Simulation summary

* Zr6AsS4 (C2/m): r²SCAN volume 19.3 Å3/atom
* LiAlP2S6 (R3): HSE06+D3 volume 18.5 Å3/atom
* θ-CuGa2 (P4/mmm): r2SCAN+rVV10 volume 15.0 Å3/atom [lab value: volume 15.59 Å³/atom (diffraction)]
* Na3IrB (P4/nmm): r²SCAN volume 25.4 Å3/atom